First-principles data

At the revTPSS level, sodium lanthanum zirconium oxide (NaLaZr₂O₆) (space group R3, #146) (uniaxial [11̄00] strain of -2.25%, laterally clamped) shows a calculated band gap of 4.1 eV. At the r²SCAN level, the Pt-Al-In compound Pt₆AlIn (space group P4/mmm, #123) (P4/mmm ordered phase, 67% dissimilar pairs) shows a density of 17.63 g/cm³ and a mean distance to the nearest neighbour of 2.755 Å. At the LDA level, 1T-zirconium ditelluride (space group P3̄m1, #164) shows a bulk modulus of 35 GPa. According to GGA-PBEsol, the Ru-Cu compound Ru₄Cu (space group Immm, #71) (-1.2% isotropic strain within the (001) plane) has a volume of 13 Å³ per atom. According to GGA-PBEsol, Sn₄Te₅S (space group C2/m, #12) has a volume of 29 Å³ per atom. According to r2SCAN+D3(BJ), C4H7BrINS2 (space group Cc) (-4.5% uniaxial strain along [100]) (remark: doubtful) has a mean electron mass of 6.66 electron masses. At the GGA-PBEsol level, Ga₂TaSbO₈ (space group Cmmm, #65) shows a lowest optical phonon at the zone centre (negative if imaginary) of 54.07 cm⁻¹, a mean electronic relative permittivity of 4.912 and a long-wavelength refractive index (mean over directions) of 2.216. At the r²SCAN level, Mn2FeCoNi2 (space group P3m1) shows a calculated band gap of 0.0 eV. According to PBEsol+SOC, the V-Mn-Fe-Mg compound VMnFeMg (space group P4/nmm, #129) (remark: doubtful) has a density of states within about 0.4 eV of the Fermi level of 1.034 states/eV per atom, a largest spin moment on one atom of 2.886 μB and a largest orbital moment on one atom, in size of 0.068 μB. At the r²SCAN level, cadmium molybdenum fluoride (CdMoF₆) (space group R3̄, #148) (+0.8% isotropic strain within the (0001) plane) shows a net moment of 0.2 μB per atom. According to PBEsol+DMFT, C₁₂H₂₀CoN₂O₁₂ (space group C2/m, #12) (P = 0.5 GPa) has a largest lasting moment of a d shell in the paramagnet of 2.874 μB and a largest instantaneous moment of a d shell of 2.895 μB. At the BEEF-vdW level, Pt10AlGaAs2 (space group I4/mmm) shows a density of states within about 0.4 eV of the Fermi level of 0.245 states/eV per atom. At the r²SCAN level, WNi2 (space group Cmcm) (-2% biaxial strain in the (001) plane) shows a density of states within about 0.2 eV of the Fermi level of 0.712 states/eV per atom, an energy relative to the unstrained cell of 18.32 meV/atom and a mean in-plane stress, positive in tension of -12.30 GPa. According to PET-OMAD-S (machine-learned potential), the Nb-Mo-Ag-Al compound NbMoAgAl₅ (space group Pmm2, #25) has a lowest optical phonon at the zone centre (negative if imaginary) of 102.4 cm⁻¹. At the vdW-DF-cx level, the Cu-Al compound Cu₂Al₃ (space group P3̄m1, #164) (+0.8% uniaxial strain parallel to [11̄00]) shows a density of states within about 0.2 eV of the Fermi level of 0.287 states/eV per atom, an energy relative to the unstrained cell of 0.328 meV/atom and a uniaxial stress, positive in tension of 0.813 GPa. At the HSE level, the Nb-Co-Ni-Ag compound NbCo₃NiAg (space group R3m, #160) shows a density of states within about 0.4 eV of the Fermi level of 0.495 states/eV per atom, a spin polarisation near the Fermi level of -36.70 % and a largest spin moment on one atom of 1.939 μB. At the GGA-PBEsol level, Ga₅AgSeS₇ (space group R3m, #160) (remark: doubtful: the gap is so narrow that the bands may be crossed or inverted) shows a calculated band gap of 0.1 eV. According to r²SCAN, IrCuAl2 (space group Cmme) (at 3 GPa) has a volume of 13 Å³ per atom. According to SG4, Mg₃P₂O₈ (space group Cmce, #64) has a calculated smallest direct gap of 5.426 eV. According to HSE, Ba2RuZnO6 (space group Fm-3m) (remark: not the ground state; doubtful) has a calculated band gap of 0.6 eV. According to GGA-PBEsol, the Nb-Ir compound NbIr (space group P4/mmm, #123) (-2.4% isotropic strain within the (100) plane) has a density of states within about 0.2 eV of the Fermi level of 0.770 states/eV per atom, a mean Fermi velocity of 6.420 10⁵ m/s and a mean in-plane stress, positive in tension of -13.93 GPa. According to PET-MAD-S 1.6 (machine-learned potential), zirconium aluminum nitride (Zr₇AlN₂) (space group Fm3̄m, #225) has a lowest optical phonon at the zone centre (negative if imaginary) of 60.52 cm⁻¹. When unstrained Ag2GeS3 (Cmc21) is measured, the band gap is 1.98 eV (optical absorption edge). At the r²SCAN level, Ag2GeS3 (space group Cc) (+1.5% biaxial strain in the (001) plane) shows a calculated band gap of 0.9 eV. According to vdW-DF2, cadmium mercury zinc selenide (CdHg₂Zn₂Se₅) (space group R3m, #160) has an energy of formation of -0.4 eV per atom. At the r2SCAN+D4 level, calcium aluminum chloride (CaAlCl₆) (space group Fm3̄m, #225) (remark: doubtful: it includes the strain energy of another functional's geometry) shows an energy of formation of -1.7 eV per atom. According to HSE, strontium vanadium oxide (Sr₂V₂O₅) (space group Pmmm, #47) has a calculated band gap of 0.0 eV. At the r2SCAN+D3(BJ) level, Li₂HPS₄ (space group P1, #1) shows a calculated smallest direct gap of 2.999 eV. At the GGA-PBEsol level, Li2MgCdSb2 (space group P-4m2) (remark: doubtful) shows a static permittivity of 17. According to WC, VRu3 (space group Pm-3m) has an energy of formation of -0.1 eV per atom. According to HSE, tungsten vanadium chromium nitride (W₃VCrN₅) (space group R3m, #160) (remark: not the ground state) has a volume of 10 Å³ per atom. According to GGA-PBEsol, Ga₄AlN₂Sb₃ (space group R3m, #160) has an energy of formation of 0.1 eV per atom. At the LAK level, AgAlSiTe₄ (space group I4̄, #82) (+2.4% uniaxial strain parallel to [001]) shows a volume of 33 Å³ per atom.